First-principles data

[r²SCAN] Ti6SeO5 (P-62m), +2% biaxial strain in the (10-10) plane, other dimensions held: lowest zone-centre optic mode frequency (negative when imaginary) = 141.7 cm^-1
[r2SCAN+rVV10] rhombohedral graphite (carbon), -1.6% (0001) biaxial strain: lattice parameter a = 2.418 Å, cell parameter along the c axis = 9.986 Å, density = 2.367 g/cc, mean nearest-neighbour (NN) spacing = 1.396 Å, minimum distance from C to its nearest neighbors = 1.396 Å, longest C bond length in the first coordination shell = 1.396 Å [experiment: unstrained C (graphite β, rhombohedral, R-3m): a = 2.461, c = 10.061 Å (hexagonal axes); unstrained C (phase not stated): density 3.52 g/cm³ (single crystal, 298 K, listed as crystal)]
[PBEsol] intermetallic Pt₃In₄ (Cmmm): density of states within about 0.2 eV of the Fermi energy = 0.257 states/eV per atom, VRH shear modulus G = 44.10 GPa, VRH Young's modulus = 119.3 GPa, νH = 0.352, longitudinal sound speed in the polycrystalline material = 3.861 km s⁻¹, polycrystalline transverse sound velocity = 1.844 km s⁻¹
[SevenNet-0 (machine-learned potential)] TaRu3B (Pm-3m): lowest zone-centre optic mode frequency (negative when imaginary) = 12.14 cm^-1
[r²SCAN] intermetallic ZrGaCd₂ (I4/mmm): volume per atom = 20.3 Å³/atom
[evGW0@r2SCAN] Sc₈Se₇S₅ (C2): computed band gap Eg = 2.20 eV
[rMS-RPBEl] Mg₂SeTe (P3m1): formation energy per atom = -1.07 eV atom⁻¹
[r²SCAN] strontium magnesium antimonide SrMgSb (I4/mmm), in the unit cell of CaMgSb (remark: without LO-TO splitting): highest phonon wavenumber at q = 0 (without LO–TO splitting) = 262 cm^-1
[rev-vdW-DF2] Cu₂ZnSnS₂Te₂ (Fmm2) (remark: doubtful: it includes the strain energy of another functional's geometry): formation energy per atom = -0.32 eV atom⁻¹
[PET-OMat-S (machine-learned potential)] intermetallic TiNbMn₂ (P4/mmm): lowest zone-centre optic mode frequency (negative when imaginary) = 131.8 cm^-1
[LDA] magnesium lutetium hafnium oxide MgLu₂HfO₆ (R3) (remark: doubtful: it includes the strain energy of another functional's geometry): formation energy per atom = -3.74 eV atom⁻¹
[r²SCAN] CdHg2Zn2Se5 (I-4m2), +1% biaxial strain in the (001) plane: lowest zone-centre optic mode frequency (negative when imaginary) = 21.00 cm^-1
[PET-OMAD-S (machine-learned potential)] ZrAgGa (P-6m2) (remark: without LO-TO splitting): highest phonon wavenumber at q = 0 (without LO–TO splitting) = 219 cm^-1
[r²SCAN] barium cadmium platinum oxide BaCdPt₂O₆ (Amm2): density = 9.705 g/cc, mean nearest-neighbour (NN) spacing = 2.115 Å, lattice parameter a = 7.607 Å, lattice constant b = 3.196 Å, cell parameter along the c axis = 10.36 Å, ⟨dNN⟩ (Cd site, 8-fold coordination) = 2.493 Å
[HSE06] Cu₂Ga₂Te₃S (C2): volume per atom = 25.2 Å³/atom
[SCAN] intermetallic La₂Au (P3̄m1) (remark: doubtful): mean Fermi speed = 2.335 10⁵ m/s
[vdW-DF-C09] PtZn2 (P-3m1) (remark: doubtful): mean Fermi speed = 7.950 10⁵ m/s
[PBEsol] calcium cobalt tin germanide CaCo₃SnGe (P6̄m2), in the unit cell of CaRh₃SnGe (remark: doubtful): net magnetization = 0.09 μB/atom
[r²SCAN] silver orthothiophosphate (Ag₃PS₄) (Pmn2₁), +1% (001) biaxial strain: volume per atom = 21.6 Å³/atom [experiment: unstrained Ag3PS4 (Pmn21): volume 21.32 Å³/atom (diffraction)]
[MS-B86bl] tungsten digermanide (WGe₂) (I4/mmm): computed band gap Eg = 0.00 eV
[PBEsol] indium nickel telluride In₂Ni₂Te (P6̄m2): volume per atom = 19.7 Å³/atom
[PBEsol] sodium nickel oxide Na₂NiO₂ (R3̄m): density of states within about 0.2 eV of the Fermi energy = 0.434 states/eV per atom, spin polarization near EF = 75.90 %, VRH shear modulus G = 8.75 GPa, VRH Young's modulus = 24.43 GPa, stiffness matrix element C11 = 94.00 GPa, stiffness matrix element C12 = 61.20 GPa
[HSE06] yttrium tantalum nitride YTaN₂ (P6₃/mmc), in the unit cell of ScTaN₂: computed band gap Eg = 0.00 eV
[PET-OMat-S (machine-learned potential)] intermetallic Pd₂Tl₃ (P3̄m1): incompressibility = 62 GPa
[r2SCAN+rVV10] manganese iron germanide Mn₂FeGe (F4̄3m): volume per atom = 12.5 Å³/atom
[HSE06] Fr₂Se₂S (Cmc2₁): computed band gap Eg = 1.96 eV
[r²SCAN] cesium silver bromide Cs₂AgBr (P4/mmm), in the unit cell of Cs₂AgI: computed Eg^dir = 1.842 eV
[MACE-MPA-0 (machine-learned potential)] Ba₄SiGeS₄Se₄ (Pm), uniaxial strain ∥ [010]: +1.5%: volume per atom = 30.7 Å³/atom
[r²SCAN] AlB2-type titanium diboride (P6/mmm): volume per atom = 8.5 Å³/atom [experiment: volume 8.55 Å³/atom (diffraction)]
[r²SCAN] gold copper gallium telluride AuCuGa₂Te₄ (I4̄2m): volume per atom = 28.7 Å³/atom
[PBEsol] RbKNaRhH₆ (P3m1): polycrystalline transverse sound velocity = 1.903 km s⁻¹, elastic Debye temperature θD = 244.3 K
[PBEsol] NbTi₃C₂N₂ (I4/mmm): volume per atom = 9.9 Å³/atom